* DyClF2 (space group P2_1/m): HSE06 hybrid DFT (remark: 4f levels left out) calculated bandgap energy 6.84 eV
* LaNiGe2 (space group Cmcm): r2SCAN+rVV10 E_f -0.83 eV per atom
* Ti4Ni2O (space group Fd-3m): r2SCAN meta-GGA E_f -1.15 eV per atom
* CaAl2Si2-type BaMg2As2 (space group P-3m1): r2SCAN meta-GGA E_f -1.15 eV per atom
* MgIrO4 (space group P21/c): r2SCAN meta-GGA largest atomic magnetic moment 0.76 μB, J_s 0.00 T, Fermi-level spin polarization magnitude 0.00 %, energy change from FM to the most stable non-FM ordering -73 meV per magnetic atom
* Sr2PdCu (space group P6_3/mmc): r2SCAN+rVV10 bulk modulus B 28 GPa
* BaNd2ZnO5 (space group I4/mcm): DD-r2SCANH (remark: 4f levels left out) excess of the smallest direct bandgap over the fundamental bandgap at the DD-r2SCANH level 0.21 eV
* Heusler CuAuZn2 (space group Fm-3m), compare: structure: DFT (PBEsol) volume calculated with the PBEsol functional 13.93 A^3/atom, E_f (PBEsol) -0.157 eV per atom [measured: volume = 14.38 Å³/atom (diffraction)]
* Sc5HfN4 (space group C2/m): DFT (PBEsol) modulus of rigidity (G) 110 GPa, Young's modulus E 266 GPa
* Ag18MnN6Se5O18 (space group P1): r2SCAN meta-GGA (remark: the magnetic order is undecided) net magnetization 0.02 μ_B/atom
* Sc5Pt6Cd (space group Immm): r2SCAN meta-GGA E_f -1.20 eV per atom
* (112) TiPd5Si surface (space group P4/mmm): r2SCAN meta-GGA surface energy per unit area 1.62 J/m2